Calculated properties

fct FePt | r2SCAN+rVV10, corrected for spin-orbit coupling | formation energy per atom -0.32 eV atom⁻¹ [experiment: formation enthalpy = -45.9 kJ/mol, or -0.238 eV per atom (give or take 0.02)]